DFT results

Sr2AlBiO6 (#14) / HSE / computed widest gap near the Fermi level 2.780 eV / computed gap between filled and empty levels 2.568 eV
Rb2TeSe2 (Cc) / HSE / computed widest gap near the Fermi level 1.563 eV / computed gap between filled and empty levels 1.563 eV
SrLa2P2N6 (#2), neutral missing La atom (VLa), 33-atom supercell / vdW-DF-C09 / computed widest gap near the Fermi level 2.137 eV / computed gap between filled and empty levels 0.000 eV
ordered BeS0.5Se0.5 (#115) / HSE / computed widest gap near the Fermi level 3.378 eV / computed gap between filled and empty levels 3.378 eV
ordered WS0.25Te1.75 (#8), neutral S self-interstitial (S(i)), 24-atom supercell / HISS / computed widest gap near the Fermi level 0.557 eV / computed gap between filled and empty levels 0.557 eV
Ac2MnNiO6 (#12) / DD-r²SCANH / computed widest gap near the Fermi level 2.215 eV / computed gap between filled and empty levels 2.215 eV / largest spin moment on one atom 2.857 μB
LaGaSe2 (#6), Te dopant on a Se site (TeSe) (next to 1 Ga), doped with 4.17% tellurium / GGA-PBEsol / computed widest gap near the Fermi level 0.353 eV / computed gap between filled and empty levels 0.353 eV
arsenic pentasulfide (As2S5) (#15), Sn dopant on an As site (SnAs), 1/8 substitution / r²SCAN+D3(BJ) / computed widest gap near the Fermi level 0.799 eV / computed gap between filled and empty levels 0.576 eV [measured: undoped As2S5 (amorphous): optical gap = 2.2 eV (optical absorption edge)]
chalcopyrite AgInS2 (I-42d), O substituting for S, 1 in 16 / RS-DDH / computed widest gap near the Fermi level 1.460 eV / computed gap between filled and empty levels 1.460 eV [measured: undoped AgInS2 (I-42d): band gap = 1.87 eV (300 K)]
La4SSe5 (Immm) / B1WC / computed widest gap near the Fermi level 1.463 eV / computed gap between filled and empty levels 1.463 eV
chromium pentafluoride (CrF5) (#15), neutral missing F atom (VF) (site 3 of 3), 36-atom supercell / HSE03 (remark: doubtful) / computed widest gap near the Fermi level 1.527 eV
MnAuO3 (P21/m), neutral H interstitial, 30-atom cell / HSE (remark: not the ground state) / computed widest gap near the Fermi level 1.185 eV / computed gap between filled and empty levels 0.500 eV / net spin moment of the cell 25 μB / largest spin moment on one atom 3.953 μB